Simulation summary

r²SCAN+rVV10 run on monoclinic K2CeScS4 (P2/m) finished: site moments (Ce) = 0.98 μB
r²SCAN+U run on trigonal AgNiCrF6 (P-31c) finished: site moments (Ni) = -1.75 μB, site moments (Cr) = 2.42 μB
r²SCAN run on tetragonal Pd9Pt2Ag (P4/mmm) finished: site moments (Pt) = 0.40 μB
r²SCAN run on tetragonal TiGaSb (P4/nmm) finished: site moments (Ti) = 0.36 μB
r²SCAN run on Ba2Yb(BO3)2Cl (P21/m) finished: site moments (Yb) = 0.93 μB
r²SCAN run on SrRh2Cu4 (I4/mmm) finished: site moments (Rh) = 0.57 μB
r²SCAN+U run on monoclinic TlNpO(PO4) (C2/c) finished: site moments (Np) = 2.52 μB
r²SCAN run on trigonal GaAmTeO6 (P-31c) finished: site moments (Am) = 5.50 μB
r²SCAN run on orthorhombic FePd14Au (Amm2) finished: site moments (Fe) = 3.61 μB, site moments (Au) = 0.07 μB
r²SCAN run on orthorhombic NbNi5Pt6 (Cmmm) finished: site moments (Nb) = -0.13 μB
r²SCAN+rVV10 run on cubic Cu3WTe4 (P-43m) finished: site moments (W) = 0.53 μB
r²SCAN+U run on trigonal BaMnV2O8 (P-3) finished: site moments (Mn) = 2.55 μB
r²SCAN run on Co2TiSn (P63/mmc) finished: site moments (Co) = 1.22 μB, site moments (Ti) = -0.24 μB; vs measured: Co2TiSn (Fm-3m): ordered moment 1.03 μB (for Co, Moment per Co)
r²SCAN run on orthorhombic Rb2Co2RhS4 (Fmmm) finished: site moments (Co) = 1.17 μB, site moments (Rh) = 0.44 μB, site moments (S) = 0.04 μB
r²SCAN run on orthorhombic V6MnRu (Amm2) finished: site moments (Mn) = 1.41 μB, site moments (Ru) = 0.18 μB
r²SCAN run on cubic Ca12AuZn6 (Im-3) finished: site moments (Au) = 0.11 μB